SbAs3Se6 (P21/m) was studied in r2SCAN+D3(BJ), where its electron effective mass equals 0.24 electron masses.
Hf4RuAg3 (P4/mmm) was studied in vdW-DF2, where its density of states within about 0.2 eV of the Fermi level equals 1.033 states/eV per atom.
IrPtNi4Si6 (Pmm2, #25) was studied in r2SCAN, where its volume equals 12.4 Å³ per atom.
Within r2SCAN, ULa2O6 (P-3m1) (remark: without LO-TO splitting) is found to have a highest zone-center phonon of 674 cm⁻¹.
bcc chromium ((001) in-plane biaxial strain of +1%) was studied in MEAM (force field), where its volume equals 12.1 Å³ per atom. When unstrained Cr (Im-3m) is measured, the volume is 11.99 Å³/atom (diffraction).
Pd7Ni (Fm-3m, #225) (non-spin-polarized) was studied in r2SCAN, where its volume equals 14.5 Å³ per atom.
ordered Mg1.5Zn0.5VO4 (R-3m, #166) (uniaxial strain ∥ [0001]: +2.4%) was studied in PBE0, where its magnetic moment equals 0.14 μB per atom.
Hf2Si (I4/mcm) (-3% uniaxial strain along [100]) was studied in SCAN, where its density of states within about 0.2 eV of the Fermi level equals 0.395 states/eV per atom.
Within r2SCAN, AuCu2GeTe4 (Aem2) is found to have a formation energy of -0.11 eV per atom.
Sc4PtNi2Ga (R-3m, #166) was studied in vdW-DF-cx, where its density of states within about 0.2 eV of the Fermi level equals 0.647 states/eV per atom.
Within HSE12s, ScCo2Ga4 (R-3m, #166) is found to have a computed band gap of 0.00 eV.
BaHfAs2O8 (P-3m1, #164) was studied in optPBE-vdW, where its electron effective mass equals 0.48 electron masses.
Within rev-vdW-DF2, TaW6Cu (P4/mmm, #123) (remark: doubtful: it includes the strain energy of another functional's geometry) is found to have a formation energy of 0.19 eV per atom.
Ag3Te6BrCl2 (P1) (at 6 GPa) was studied in PBEsol, where its computed band gap equals 0.00 eV.
Nb8Cd (I4/mmm, #139) was studied in HISS, where its density of states within about 0.2 eV of the Fermi level equals 0.817 states/eV per atom.
Within rev-vdW-DF2, In2ZrI6 (R-3) is found to have a formation energy of -1.05 eV per atom.
Co2AuCuSn4 (P-3m1, #164) was studied in PBEsol, where its formation energy equals -0.13 eV per atom.
Within PBEsol, FeCo4Ga5 (P4/mmm, #123) (remark: doubtful) is found to have a reflectance at 589 nm of 51.12 %, a refractive index at 589 nm of 2.679 and an extinction coefficient at 193 nm of 3.460.
Within PET-MAD-S 1.6 (machine-learned potential), Zn2AuGaSe4 (I-42m, #121) is found to have a formation energy of -0.61 eV per atom.
Within r2SCAN, MgPb2 (Pnma) is found to have a density of states within about 0.4 eV of the Fermi level of 0.443 states/eV per atom.
Ti3Si (Fm-3m, #225) was studied in PBEsol, where its density equals 4.750 g/cm³, its mean distance to the nearest neighbour equals 2.691 Å, its lattice constant a equals 6.215 Å and its mean distance from the Ti site to its 8 nearest neighbours equals 2.691 Å.
Within PET-OMat-S (machine-learned potential), SiCoGe (Pnma, #62) (uniaxial strain ∥ [010]: -2%) is found to have a volume of 14.4 Å³ per atom.
Within M06-SX, ZnPd2In (Fm-3m, #225) is found to have a density of states within about 0.2 eV of the Fermi level of 0.270 states/eV per atom and a mean Fermi velocity of 13.29 10⁵ m/s.
Mn3Cr5Fe3Si5 (R3m, #160) ((0001) in-plane biaxial strain of -3%) was studied in r2SCAN+rVV10 (remark: doubtful: the cells may be in different spin or electronic states, so their differences needn't come from the stated change), where its density of states within about 0.4 eV of the Fermi level equals 0.673 states/eV per atom.